[r²SCAN] intermetallic Fe₈Co₂Ga [C2/m, no. 12]: magnetic moment = 2.21 μB/atom
[G0W0 from r2SCAN] orthorhombic perovskite calcium zirconate, gap: G0W0: calculated least direct gap by G0W0, before the exciton = 6.27 eV
[r²SCAN] UMn [Fd-3m]: formation energy = -0.11 eV/atom
[G0W0 from r2SCAN] L12 AgAu₃: lifetime of electrons at 2 eV by G0W0 = 16.4 fs, inelastic mean free path of electrons at 2 eV by G0W0 = 25.2 nm, inelastic mean free path of electrons at 5 eV by G0W0 = 4.6 nm, lifetime of holes at 2 eV by G0W0 = 29.3 fs, inelastic mean free path of holes at 2 eV by G0W0 = 12.3 nm
[the bands' velocities (r2SCAN, with PBEsol's spin-orbit correction)] hafnium nitride Hf₄N₃ [R-3m, no. 166], spin-orbit: if heavy: plasma energy in r2SCAN, with any correction for spin-orbit coupling = 4.18 eV
[HSE06+D3] rhombohedral arsenic telluride: volume = 25.9 Å³/atom [expt.: As2Te3 (C2/m): volume 28.45 Å³/atom (diffraction)]
[r²SCAN] wurtzite-derived zinc antimony nitride: formation energy = 0.02 eV/atom
[HSE] aluminum vanadium oxide Al₄V₂O₉ [P-3c1, no. 165]: birefringence at 193 nm on HSE06's bands = 0.126, refractive index at 193 nm on HSE06's bands = 2.14